Computed values

| compound | symmetry | functional | m_spin(Os) [μB] | experiment |
|---|---|---|---|---|
| hexagonal Laves phase Os2La | - | HSE06+D3 | 0.19 | - |
| pyrochlore Os2KO6 | - | MS2 | 0.00 | - |
| rhombohedral OsCa3LiO6 | R-3c, #167 | revPBE | 1.28 | ordered moment = 2.2 μB (for Os, neutron powder diffraction) |